First-principles data

formula	space group	system	theory	result	measured
ZnIn2GeN4	Pmn21	-	the study of doping limits (r2SCAN, against HSE06's band edges)	p-type doping limit above the valence-band top 1.39 eV; n-type doping limit below the conduction-band bottom -1.21 eV	-
CsNaS	P4/nmm	-	r2SCAN+rVV10	net magnetic moment 0.00 μB per atom	-
InMg7O16V8	P-1	-	DFT-HSE06	net magnetic moment 0.00 μB per atom	-
Ca4O5Zn	I4	-	r2SCAN+rVV10, without spin-orbit coupling, over all directions	mean electron effective mass 0.45 electron masses	-
O10Sn2Ti3	Cmm2	-	DFT-r2SCAN	calculated band gap 2.20 eV	-
GdAg2	I4/mmm	-	DFT-r2SCAN	volume 21.8 Å³ per atom	volume 21.84 Å³/atom (diffraction)
CoCd4In7Sn4As16	I-4	(001) surface	r2SCAN+rVV10	surface energy 0.82 J/m²	-
KNbNd2O6	C2/m	neutral vacancy on the oxygen sublattice, at the O-rich extreme	DFT-r2SCAN	formation energy 5.98 eV	-